At the PET-OMat-S (machine-learned potential) level, hexagonal ZrCo3Si2 (P6/mmm) shows a bulk modulus B of 194 GPa.
According to TM, orthorhombic Pd3Au (Cmmm) has an average DOS within approximately ±0.2 eV of the Fermi level of 1.423 states/eV per atom.
Experimentally, unstrained W (Im-3m) has a volume of 15.85 Å³/atom (298 K, diffraction). According to spline MEAM (force field), α-wolfram (+0.75% uniaxial strain along [110]) has a volume per atom of 16.3 A^3/atom.
At the PBEsol+U+D3(BJ)-ATM level, monoclinic ZnInGaTe2Se2 (C2) (remark: doubtful) shows an electron band mass of 0.10 mₑ.